{"formula": "tetragonal GeP₄SiZn₂", "sg": "#121", "case": "using the Zn₂GeSiAs₄ cell parameters", "xc": "HISS+SOC", "calculated band gap [eV]": 1.08}
{"formula": "ZnCdSe2", "sg": "Cmmm", "xc": "r2SCAN0", "calculated band gap [eV]": 2.89, "experiment": "ZnCdSe2 (alloy, F-43m): band gap 2.1 eV (experimental value quoted from Adachi's 2009 compilation)"}
{"formula": "cubic B₃InN₄", "sg": "#215", "xc": "LDA", "calculated band gap [eV]": 3.38}
{"formula": "tetragonal Cl₄Fr₂I₂Mn", "sg": "#139", "xc": "HSE", "remark": "doubtful: the cells may differ in a second way, such as a distortion that only some of them made, so their differences needn't come from the stated change", "calculated band gap [eV]": 0.62}
{"formula": "cubic MoNbPtTi", "sg": "#216", "case": "using the TiNbMoCo cell parameters", "xc": "AM05", "calculated band gap [eV]": 0.00}
{"formula": "cubic Ag₂CaIn", "sg": "#225", "case": "under 1.5 GPa pressure", "xc": "N12-SX", "calculated band gap [eV]": 0.00}
{"formula": "hexagonal Au₂B", "sg": "#194", "case": "using the Pt₂B cell parameters", "xc": "r2SCAN+SOC", "calculated band gap [eV]": 0.00}
{"formula": "monoclinic BrH₄ILiNaO₂", "sg": "#6", "case": "under 8 GPa pressure", "xc": "DD-r2SCANH", "calculated band gap [eV]": 6.95}
{"formula": "tetragonal S₃SeZn₄", "sg": "#115", "case": "under 16 GPa pressure", "xc": "DD-r2SCANH", "calculated band gap [eV]": 4.06}
{"formula": "tetragonal CdLaMgZn₂", "sg": "#119", "case": "using the MgLaZn₂In cell parameters", "xc": "HSE", "calculated band gap [eV]": 0.00}
{"formula": "monoclinic CaO₈P₂Zr", "sg": "#12", "xc": "HSE", "calculated band gap [eV]": 5.56}
{"formula": "Rb2AsCl5", "sg": "I4mm", "case": "on the lattice of Rb2AsBr5", "xc": "HISS", "calculated band gap [eV]": 4.69}